First-principles data

Within r²SCAN, an atomically thin sheet of ordered HfSe0.75Te1.25 is found to have a mean distance to the closest neighbouring atom of 2.757 angstrom, a vertical distance between the top and bottom atoms of 3.641 angstrom, a lattice constant a of 3.916 angstrom, a b-axis length of 13.55 angstrom and a ⟨d⟩ from the Hf site to its 6 NNs of 2.807 angstrom. Zr4S2Se5Te (P3m1, no. 156) ((0001) biaxial strain, ε_∥ = -1.5%, ε_⊥ = 0) was studied in LDA, where its mean density of states in a window of roughly ±0.4 eV centred on E_F equals 0.214 states/eV per atom. Rb4KNaAs2 (P-6m2, no. 187) was studied in r2SCAN+D4 (remark: doubtful: it includes the strain energy of another functional's geometry), where its ΔH_f equals -0.42 eV atom⁻¹. Within HSE06, YCo (Cmcm, no. 63) is found to have a mean density of states in a window of roughly ±0.2 eV centred on E_F of 0.474 states/eV per atom and a ⟨v_F⟩ of 4.179 10⁵ m/s. Pb3CdSnTe5 (R3m, no. 160) (+1.6% (0001) biaxial strain) was studied in r²SCAN, where its effective mass of electrons equals 0.13 m₀. VCr7 (I4/mmm, no. 139) was studied in MN15-L, where its mean density of states in a window of roughly ±0.2 eV centred on E_F equals 0.537 states/eV per atom. When CaMoO4 (I41/a) is measured, the band gap is 4.5 eV (tetragonal scheelite, single crystal, optical absorption). Within HSE06, scheelite-type CaMoO4 (I41/a) is found to have a theoretical band gap E_g of 4.68 eV. As measured, unstrained W2N3 (P63/mmc) has a = 2.89, c = 15.286 Å. Within r2SCAN+D3(BJ), h-ditungsten trinitride (+3.6% [0001] uniaxial strain) is found to have a lattice constant a of 2.887 angstrom, a cell length c of 15.95 angstrom, a crystallographic density D_x of 11.82 g/cm^3, a mean distance to the closest neighbouring atom of 2.046 angstrom, a shortest W nearest-neighbour distance of 2.003 angstrom and a longest W–neighbour distance in the first coordination sphere of 2.217 angstrom. Within HSE06, Sc4SiSe3 (Cmmm, no. 65) is found to have a mean density of states in a window of roughly ±0.2 eV centred on E_F of 0.309 states/eV per atom, a Voigt–Reuss–Hill shear modulus of 54.79 GPa, a Young's modulus E in the Hill approximation of 135.2 GPa, a Hill-averaged Poisson ratio of 0.234, a longitudinal sound velocity v_l (polycrystalline) of 5.894 km s⁻¹ and a transverse sound velocity v_t of the polycrystalline aggregate of 3.473 km s⁻¹. dimagnesium diphosphate (Mg2P2O7) (P2_1/c, no. 14) was studied in SCAN (remark: doubtful: it includes the strain energy of another functional's geometry), where its ΔH_f equals -2.87 eV atom⁻¹. Within r2SCAN+D3(BJ)-ATM, C16H11ClO (P1, no. 1) (-0.5% (001) biaxial strain) (remark: doubtful) is found to have an effective mass of electrons of 5.99 m₀. CSi7 (P-4m2, no. 115) (+1.5% [110] uniaxial strain) was studied in r²SCAN, where its mean density of states in a window of roughly ±0.2 eV centred on E_F equals 0.023 states/eV per atom, its strain-induced change in total energy equals 1.862 meV atom⁻¹ and its longitudinal stress in uniaxial tension (+) or compression (−) equals 2.354 GPa. diyttrium trisulfide (Y2S3) (Fddd, no. 70) was studied in GGA-PBEsol, where its directionally averaged hole effective mass (harmonic mean) equals 0.595 m₀. Mo6AlSi (P4/mmm, no. 123) (same cell size and shape as Fe6AlSi) was studied in r2SCAN-L, where its mean density of states in a window of roughly ±0.2 eV centred on E_F equals 0.653 states/eV per atom. HfZrV6Ge4 (Amm2, no. 38) (-1.2% (001) biaxial strain) was studied in r2SCAN+D3(BJ) (remark: doubtful: the average over energy may be far from the value at the Fermi level itself, and can even change the other way), where its mean density of states in a window of roughly ±0.4 eV centred on E_F equals 0.467 states/eV per atom. C4H5NO4Se (P-1) (+2.4% uniaxial strain along [010]) was studied in r2SCAN+D3(BJ) (remark: doubtful: a label or description may not fit the structure that was computed), where its strain-induced change in total energy equals 0.147 meV atom⁻¹ and its longitudinal stress in uniaxial tension (+) or compression (−) equals 0.207 GPa. Ga6NP5 (P3m1, no. 156) (+1% (0001) biaxial strain) was studied in PET-OMat-S (machine-learned potential), where its atomic volume equals 19.6 Å³ per atom. In6AsN5 (P31m, no. 157) was studied in GGA-PBEsol (remark: without LO-TO splitting), where its top zone-centre optical mode equals 554 cm-1. Within PBEsol+SOC, ScFeC2 (Amm2, no. 38) is found to have a net magnetic moment μ of 0.23 μB per atom. Within r²SCAN, Na5HCl4 (I4/mmm) is found to have a directionally averaged hole effective mass (harmonic mean) of 3.026 m₀. Ti3MnPd4 (P4/mmm, no. 123) (-1.6% (001) biaxial strain) was studied in r2SCAN+rVV10, where its theoretical band gap E_g equals 0.00 eV. In the lab, unstrained Bi2O2Se (I4/mmm) shows an electron mass of 0.37 m_e (along c). Within vdW-DF2, Bi2O2Se (I4/mmm) (+0.75% shear strain between [001] and [100]) (remark: doubtful: the gap is so narrow that the bands may be inverted) is found to have an effective mass of electrons of 0.16 m₀. Na3TaS4 (I-42m) was studied in MACE-MPA-0 (machine-learned potential), where its lowest zone-center optical phonon frequency (negative if imaginary) equals 62.00 cm-1. Within HSE12s, L12 AgCu3 (Pm-3m, no. 221) is found to have an atomic volume of 13.7 Å³ per atom.